| Formula | Symmetry | System | experimental value | Theory | Result |
|---|---|---|---|---|---|
| SnGe4S4Te | R3m | (11-20) surface, d_slab = 5.8 Å | - | PBEsol | calculated minimum direct energy gap 0.649 eV |
| Pt2Se3Te | C2/m | sheet, 1 layer | - | HSE06 | calculated minimum direct energy gap 1.444 eV |
| ScKSe2 | R-3m | (11-20) surface, d_slab = 3.9 Å | - | HISS | calculated minimum direct energy gap 3.749 eV |
| InSbO3 | R-3 | sheet, 2 layers | - | rev-vdW-DF2 | calculated minimum direct energy gap 3.062 eV |
| Zn3BeSeTe3 | Cm | - | - | HISS | calculated minimum direct energy gap 2.309 eV |
| SnPbPo2 | R-3m | (11-20) surface, d_slab = 9.2 Å | - | HSE06 | calculated minimum direct energy gap 0.810 eV |
| GaHg2CsSe4 | - | film, in (001) orientation,, thickness: approx. 9 Å, indexing: ordered cell, substitution: Zn for outermost Hg | - | HISS | calculated minimum direct energy gap 3.068 eV |
| In2B2PAs3 | Cm | - | - | HSE12s | calculated minimum direct energy gap 0.379 eV; m_h* (harmonic average over directions) 0.196 m_e |
| Li2FrAs | Pmmn | (010) surface, d_slab = 17.6 Å | - | HSE06 | calculated minimum direct energy gap 1.033 eV |
| YLuO3 | R-3 | (0001) surface, 9.9 Å film | - | GAM | calculated minimum direct energy gap 2.619 eV |
| CsCaSbCl6 | P312 | (11-20) surface, 3.5 Å film | - | HSE06 | calculated minimum direct energy gap 3.369 eV |
| GaIn4As5 | I-4 | (100) surface, d_slab = 14.2 Å | In0.8Ga0.2As (alloy, zinc blende, F-43m): band gap 0.52 eV (film, 300 K, photoluminescence) | PBEsol | calculated minimum direct energy gap 0.739 eV |
| Mg2STe | R3m | (11-20) surface, d_slab = 10.6 Å | - | WC | calculated minimum direct energy gap 2.149 eV |
| InAg2ScO4 | P-3m1 | - | - | HSE06 | calculated minimum direct energy gap 3.136 eV |
| TiNa2TeO6 | R-3 | (11-20) surface, d_slab = 8.1 Å | - | HISS | calculated minimum direct energy gap 4.435 eV |
| SrLiAs | Pnma | - | - | HSE06 | calculated minimum direct energy gap 1.718 eV |
| MgCa2O3 | P-3m1 | - | - | sX-LDA | calculated minimum direct energy gap 5.577 eV; m_h* (harmonic average over directions) 0.930 m_e |
| Zn5SSe2Te2 | I-4m2 | (100) surface, d_slab = 4.1 Å | - | HSE06 | calculated minimum direct energy gap 2.673 eV |
| BaCu2Te2 | Pnma | (010) surface, 6.6 Å film | - | HSE06 | calculated minimum direct energy gap 1.713 eV |
| SnMgGe2O6 | C2/c | (001) surface, d_slab = 10.7 Å | - | r2SCAN | calculated minimum direct energy gap 3.177 eV |
| BiSF | P63mc | (11-20) surface, 8.1 Å film | - | r2SCAN+rVV10 | calculated minimum direct energy gap 2.216 eV |
| In5As2Sb3 | Imm2 | (100) surface, d_slab = 9.0 Å | bulk InAs0.4Sb0.6 (alloy, F-43m): optical gap 0.1 eV (298 K, approximate composition of gap minimum; may be raised by Moss-Burstein shift, optical absorption) | HSE06 | calculated minimum direct energy gap 1.359 eV |
| Cd4BeSSe4 | R3m | - | - | HSE06 | calculated minimum direct energy gap 1.761 eV |
| HfGeO4 | P21212 | (010) surface, d_slab = 10.0 Å | - | r2SCAN+rVV10 | calculated minimum direct energy gap 3.574 eV |